DFT results

crystal  space group  functional  computed Eg [eV]  experiment
YMg₂Zn₁₀  Fmmm  r2SCAN  0.0  -
ordered MgTe₀.₂Se₀.₈  P3m1  HSE06  2.4  -
CH₅FO₄PSc  P2₁2₁2₁  HSE06  7.0  -
Cu6TiMoSe8  P-42m  HSE06  0.3  -
BiCrO₃  R3m  HSE06  3.3  BiCrO3 (monoclinic distorted perovskite, C2/c): band gap = 1.4 eV (powder, soft X-ray emission and absorption)
Tl₂CdCl₄  Pbam  HSE06  3.7  -
C25H31O2Rh  P1  HSE06  3.5  -
Sc2CoSi3  Cm  r2SCAN  0.0  -
Ca₂Y₃Si₃O₁₃  P6₃/m  HSE06  1.5  -
HfMn₂SiC  Cmcm  r2SCAN  0.0  -
LuIn(BO₃)₂  R3̄  r2SCAN  4.5  -
Na₄PbSi₂S₆  C2  HSE06  3.1  -
Na₂CaGe₆O₁₄  C2  HSE06  4.8  -
Hf₂TiSe₄  C2/m  r2SCAN  0.0  -
CsCu₂PtCl₈  R3̄  HSE06  0.0  -
Ag2ZnCl5  C2/c  HSE06  0.0  -
Ba2PuO3N  Immm  HSE06  2.8  -
C15 TiFe₂  -  HSE06  0.0  -
turquoise (CuAl₆(PO₄)₄(OH)₈·4H₂O)  -  HSE06  4.2  -
Sr₂SnS₄  Ama2  HSE06  3.6  -
HfNi₂ZnSb₂  I4̄2d  HSE06  0.0  -
Co₂MnO₆  P1̄  r2SCAN+U+rVV10  1.5  -
ZnAl2Se4  I-42m  HSE06  3.1  ZnAl2Se4 (I-4): band gap = 3.68 eV (single crystal, 10 K, direct, from A exciton series limit, E||c, excitonic reflection spectra)
NaIn₂F₇  Cmmm  HSE06  6.0  -
EuGdAgTe3  P21/m  r2SCAN+rVV10  0.0  -
BaPdAuBi2  P21/m  r2SCAN+rVV10  0.0  -
CaMg₁₄Bi  Amm2  r2SCAN  0.0  -
Ba₂In₂Se₅  Pbca  HSE06  2.4  -
LiCo(PO₄)F  P1̄  HSE06  2.9  -
Ti₅MnAl₂  I4/mmm  r2SCAN  0.0  -
Ni₂MnRhO₆  R3  HSE06  0.4  -
Sr₃PtZn₂  Pnma  r2SCAN  0.0  -